Computed values

Formula & Space group & System & Functional & Remark & Result & experimental value \\
\hline
BaAg2SbAs & No. 107 & 1 + 1 superlattice & HSE06 & doubtful: it includes the strain energy of another functional's geometry & ΔHf -0.57 eV atom⁻¹ & - \\
Zr6PtPd & No. 200 & - & HSE12s & - & theoretical bandgap energy 0.00 eV & - \\
TaTiW2 & No. 123 & 1 + 1 superlattice & EAM (force field) & - & B0 218 GPa & - \\
Mg2Pt2AlGa & No. 164 & 2 + 2 superlattice & PET-OMat-S (machine-learned potential) & - & B0 103 GPa & - \\
YNi2Sb & No. 194 & - & SCAN & - & density of states within about 0.4 eV of the Fermi energy 0.603 states/eV per atom & - \\
ZrCd6 & No. 225 & - & r2SCAN-L & - & theoretical bandgap energy 0.00 eV & - \\
Ag2SnAsP & No. 10 & 1 + 1 superlattice & r2SCAN & - & density 7.102 g/cm^3; mean NN distance 2.674 Å; a 7.096 Å; b 4.016 Å; length of lattice vector c 7.225 Å; lattice parameter β (conventional cell) 90.28 deg & - \\
trigonal BaSi2 & P-3m1 & - & MS-B86bl & doubtful: it includes the strain energy of another functional's geometry & ΔHf -0.33 eV atom⁻¹ & BaSi2 (Pnma): formation enthalpy -140 kJ/mol (powder, Knudsen effusion vapour pressures) \\
SiP & - & two-dimensional (2D) nanosheet, two layers, parallel, P over P & rVV10 & - & electron affinity (EA) 4.57 eV & - \\
Sr4RhAu & No. 123 & 1 + 1 superlattice & r2SCAN & - & density 5.231 g/cm^3; mean NN distance 3.190 Å; a 5.249 Å; length of lattice vector c 7.494 Å; average distance d_avg from Rh to the 8 nearest atoms 3.173 Å; average distance d_avg from Au to the 8 nearest atoms 3.277 Å & - \\
AgCu3Au3In & P-6m2 & 3 + 3 superlattice & TM & doubtful: it includes the strain energy of another functional's geometry & ΔHf -0.01 eV atom⁻¹ & - \\
MgAlGaSe4 & No. 16 & 3 + 3 superlattice & SCAN & doubtful: it includes the strain energy of another functional's geometry & ΔHf -0.99 eV atom⁻¹ & - \\
MnCdSe2 & No. 164 & 1 + 1 superlattice & MACE-MPA-0 (machine-learned potential) & - & atomic volume 22.3 A^3/atom & - \\
K2RuI6 & No. 225 & - & r2SCAN-L & - & largest atomic spin magnetic moment 1.282 μ_B & - \\
Zr3Pt2Ni & P21/m & - & HSE06 & - & density of states within about 0.4 eV of the Fermi energy 0.525 states/eV per atom & - \\
YInO3 & No. 194 & - & PBEsol & - & ΔHf -2.61 eV atom⁻¹ & - \\
Sr2Au3Al4As & P-4m2 & - & HSE06 & - & atomic volume 21.4 A^3/atom & - \\
Ca2PdIrIn & Pmmn & 2 + 2 superlattice & PET-OMAD-S (machine-learned potential) & - & B0 76 GPa & - \\
Mn4FeCoNi2 & Pmmm & 1 + 1 superlattice & PET-OMat-S (machine-learned potential) & - & ΔHf 0.02 eV atom⁻¹ & - \\
Pt2AgGa & No. 123 & - & PBEsol & - & density of states within about 0.4 eV of the Fermi energy 0.246 states/eV per atom & - \\
ZrTiSi & Pma2 & 2 + 2 superlattice & PET-MAD-S 1.6 (machine-learned potential) & - & B0 116 GPa & - \\
Nb2IrPtSi2 & No. 14 & 2 + 2 superlattice & PET-OMat-S (machine-learned potential) & - & GH 104.2 GPa; polycrystalline Young's modulus (Hill) 271.4 GPa; Voigt-Reuss-Hill Poisson ratio ν_VRH 0.302; polycrystalline longitudinal sound velocity 5.666 km/s; transverse elastic wave velocity in the polycrystal 3.018 km/s; elastic-constant Debye temperature TD 405.1 K & - \\
Hf4Ir3Rh3 & No. 67 & 2 + 2 superlattice & PET-OMAD-S (machine-learned potential) & - & ΔHf -0.72 eV atom⁻¹ & - \\
Y3Sc3Zn2N2 & R-3m & 1 + 1 superlattice & r2SCAN & - & ΔHf -0.99 eV atom⁻¹ & - \\